crystal	symmetry	expt.	theory	static k value
BaBi2O4	No. 12	-	r²SCAN+rVV10	19.4
HfSnO3	No. 55	-	HSE06	46.5
sinoite (Si2ON2)	-	static permittivity 4.8 (ceramic, at 10 GHz)	HSE06	5.9
SnGe2O6	No. 15	-	r2SCAN	7.9
Cu3VO6	No. 36	-	r²SCAN, with HSE06's ε∞	11.3
Ba6Sc2Al4O15	Cc	-	r2SCAN	21.1
SrZnZr7O16	P1	-	r²SCAN0	18.4
HoVO4	No. 88	HoVO4 (I41/amd): static permittivity 13.3 (polycrystal, microwave dielectric measurement)	r2SCAN	15.4
YCrO3	Pnma	static permittivity 21.7 (polycrystal, impedance spectroscopy)	r²SCAN, with HSE06's ε∞	16.1
rhombohedral Bi2Te3	-	static permittivity 360 (rhombohedral layered (tetradymite type), in the basal plane, earlier optical experiment quoted)	r²SCAN+D4	73.4
wolframite-type ScNbO4	No. 13	-	HSE06	24.1
BaSrO2	No. 166	-	r2SCAN	28.7